How well do first-principles methods describe C10H14F6N2O4V2 (P-1)?

### Volume
| source | value | notes |
|---|---|---|
| r2SCAN+rVV10 | 9.19 Å³/atom | calculated |
| lab | 9.55 Å³/atom | 93 K, diffraction |